Simulation summary

At the DFT-PBE level, Ba substituting for K in RbKH2 in R-3m (1 in 7) (remark: doubtful) shows a net spin magnetic moment per cell of 0.480 μ_B and a largest local magnetic moment (spin contribution) of 0.027 μ_B.
At the r2SCAN+rVV10 level, GeSb2Se2Te2(10-11) surface in R-3m (10.6 Å film) shows an electron affinity (EA) of 4.43 eV.
At the PBE+D3(BJ) level, a neutral W vacancy (site 1 of 2) in NbW2MoS8 in P3m1 (36-atom cell, from the pure elements) shows an energy of formation of 6.02 eV.
At the HSE06@PBE level, Pt3RbCsS4(110) surface in Fmm2 (5.5 Å film) (remark: doubtful: the step to a band edge, which was taken from another method's bands, may not hold here) shows a calculated band-gap energy of 1.19 eV.
At the AM05 level, SnVO4 in I41md shows a volume per atom of 11.2 A^3/atom.
According to PET-OMat-S (machine-learned potential), Al2AsSb in Cm has a G_VRH of 26.91 GPa and an E_VRH of 71.17 GPa.
At the HSE06+D3(BJ)-ATM level, a (11-20) film of MgZnSe2 (about 8 Å thick ({110} on the underlying cubic axes)) shows a calculated band-gap energy of 3.32 eV.
At the DFT-PBEsol level, ThYP4 in Pmn21 shows a density of electronic states g(E) within roughly 0.4 eV on either side of the Fermi level of 0.434 states/eV per atom.
According to HSEsol, VInC2(11-20) surface in R3m (6.8 Å film) has a VBM depth below vacuum of 4.43 eV.
At the PBEsol+D3(BJ) level, alpha-SnO in P4/nmm shows a density of electronic states g(E) within roughly 0.2 eV on either side of the Fermi level of 0.088 states/eV per atom.
At the PBE+D3(BJ) level, a nanosheet of VReS3Te in Pmn21 (1 layer) shows a directionally averaged hole effective mass (harmonic mean) of 2.294 m_e.
At the DFT-r2SCAN level, a neutral F interstitial in lonsdaleite (C) in P63/mmc (72-atom cell, from the pure elements) shows an energy of formation of 12.20 eV.
According to DFT-PBE, a neutral C interstitial defect (C_{i}) in IrMo in R-3m (32-atom cell, Ir-rich) (remark: doubtful: it includes the strain energy of another functional's geometry) has an energy of formation of 1.16 eV.
At the DFT-r2SCAN level, a sheet of MoWSeTe3 (remark: doubtful) shows a VBM depth below vacuum of 4.61 eV.
According to optB88-vdW, a neutral vacant S site (VS) (site 2 of 5) in ordered Hf0.8Ti0.2S2 in P-1 (30-atom cell) (remark: doubtful) has a net spin magnetic moment per cell of 0.463 μ_B and a largest local magnetic moment (spin contribution) of 0.201 μ_B.
At the PW91 level, the (11-20) surface of KNaI2 in R-3m (7.1 Å film) shows a calculated band-gap energy of 3.40 eV.
At the PBE+D3(BJ) level, a neutral vacant Sn site (VSn) (site 3 of 3) in Sn3MgO4 in P21/m (32-atom cell, from the pure elements) shows an energy of formation of 2.02 eV.
According to DFT-PBE, YBe2N2Br in P-6m2 has a volume per atom of 12.5 A^3/atom.
At the PET-OMAD-S (machine-learned potential) level, Ta2HfC3(010) surface in Immm (9.0 Å film) shows a surface formation energy of 1.73 J/m².
At the RPBE level, a nanosheet of vanadium tetrafluoride shows an electron affinity (EA) of 6.72 eV.
At the DFT-r2SCAN level, a Br-for-S substitution (BrS) (site 5 of 5) in Zn6S5Se in P3m1 (1 in 20) shows an energy of substitution of 2.30 eV.
According to DFT (LDA), FeAgAs(001) surface in P4/nmm (6.1 Å film) (remark: doubtful) has a surface formation energy of 1.00 J/m².
According to PBE+D3(BJ), palladium thiophosphate in P-3m1 has a volume per atom of 22.3 A^3/atom. Measurements on it find a volume of 22.54 Å³/atom (diffraction).
According to vdW-DF-C09, a Pd-for-Ag substitution (PdAg) in GaAg2Li in Fm-3m (1 in 16) (remark: doubtful: it includes the strain energy of another functional's geometry) has an energy of substitution of -0.81 eV.
According to PET-OMat-S (machine-learned potential), BaCaMoWO8 in I-4 has a G_VRH of 23.83 GPa, an E_VRH of 63.31 GPa, a C11 of 103.9 GPa, a C12 of 45.96 GPa, a C13 of 42.49 GPa and a C33 of 86.21 GPa.
At the DFT-PBEsol level, C substituting for N (next to 1 Ga, 2 Mg and 1 Sn) in MgScGaSnN4 in Pm (under +3.6% of biaxial strain in the (100) plane (on the ordered crystal's own axes), 1 in 16) shows a net spin magnetic moment per cell of 1 μ_B and a largest local magnetic moment (spin contribution) of 0.395 μ_B.
According to DFT-r2SCAN, chalcopyrite magnesium silicon arsenide(110) surface in I-42d (6.3 Å film) has a nearest-neighbor distance averaged over all atoms of 2.376 Å, a film thickness t from the outermost nuclear positions of 4.963 Å and a shortest interatomic distance of 2.224 Å.
At the DFT-PBEsol level, SnZrC2 in P-4m2 shows an energy of mixing ΔE_mix (reference states: ZrC and SnC, both in space group F-43m) of 107.2 meV per atom.
According to DFT-PBEsol, TaNbSe8 in P422 has a density of electronic states g(E) within roughly 0.2 eV on either side of the Fermi level of 0.242 states/eV per atom.
At the WC level, a neutral vacant Ge site (VGe) (site 5 of 5) in Sn3Ge5Si4 in P3m1 (36-atom cell, from the pure elements) (remark: doubtful: it includes the strain energy of another functional's geometry) shows an energy of formation of 0.37 eV.
At the DFT-r2SCAN level, a Pd-for-Cu substitution (PdCu) in CuCaP in P63/mmc (1 in 8) shows a cell length a of 4.015 Å, a cell parameter along the c axis of 7.963 Å, a mean dopant–neighbour distance over the 3 closest atoms of 2.384 Å and a relative change in mean atomic volume of 1.100 %.
According to PBEsol+D3(BJ), a nanosheet of InBiSe3 in R3m (3 layers) (remark: doubtful) has a VBM depth below vacuum of 6.01 eV.